DFT results

1. BiCa2 in I4/mmm, No. 139: r2SCAN+rVV10 volume 32.6 Å³ per atom; vs observed: volume 30.71 Å³/atom (diffraction)